DFT results

Compound  Space group  System  Functional  Result  experiment
ZrTi2SnS8  -  sheet  PW91  ionization potential (IP) 6.17 eV  -
antifluorite rubidium selenide  Fm-3m  -  r²SCAN  V/N 43.5 A^3/atom  volume = 42.97 Å³/atom (diffraction)